Calculated properties

- ordered Sb$_{2}$Se$_{0.75}$S$_{2.25}$ [Pm]: PBE0@PBE calculated bandgap 2.14 eV
- ordered Zr$_{0.5}$Ti$_{0.5}$O$_{2}$ [Pmma], (100)-oriented surface, 7.8 Å film: rigid-ion Morse (force field) surface energy σ 1.69 J/m²
- beta-Si3N4 [P63/m], Ga substituting for Si, 1 in 12: PW91 (remark: doubtful: the moment doesn't fit the electron count, so bands are partly filled on this k-mesh) calculated maximum bandgap in the neighbourhood of the Fermi energy 4.083 eV, calculated energy separation between the highest filled and lowest empty states 0.000 eV; vs lab value: undoped Si3N4 (c (cubic), Fd-3m): band gap = 4.8 eV
- BiSbSeTe$_{2}$ [C2/m], freestanding sheet, 2 layers: HSE06@PBE valence band maximum below the vacuum level 4.99 eV
- GeSi$_{2}$ [C2/m], neutral missing Si atom (V$_{Si}$) (site 3 of 4), 72-atom cell: r²SCAN mean outward relaxation of the nearest neighbours around the defect -0.555 Å, maximum host-atom displacement 2.219 Å
- ordered NbSe$_{0.5}$Te$_{1.5}$, freestanding sheet: GGA-PBE vacuum work function 5.10 eV
- zinc-blende gallium phosphide [F$\bar{4}$3m], (110)-oriented surface, 13.5 Å film: HSE06@PBE calculated bandgap 1.60 eV; vs lab value: bulk GaP (F-43m): band gap = 2.2 eV (surface-barrier photoresponse)
- α-germanium: r²SCAN isotropic shear modulus μ (Hill approximation) 54.66 GPa, Young's modulus E in the Hill approximation 130.7 GPa, elastic modulus C$_{11}$ 126.6 GPa, elastic modulus C$_{12}$ 44.13 GPa, elastic modulus C$_{44}$ 66.02 GPa, ν (Hill average) 0.196; vs lab value: shear modulus = 54.5 GPa (isotropic aggregate from single-crystal elastic constants), Young's modulus = 130 GPa, C11 = 124 GPa (diamond, 298 K, ultrasound), C12 = 48.3 GPa (single crystal, 300 K), C44 = 67 GPa (single crystal, 293 K, ultrasonic), Poisson's ratio = 0.207 (isotropic average of measured elastic constants)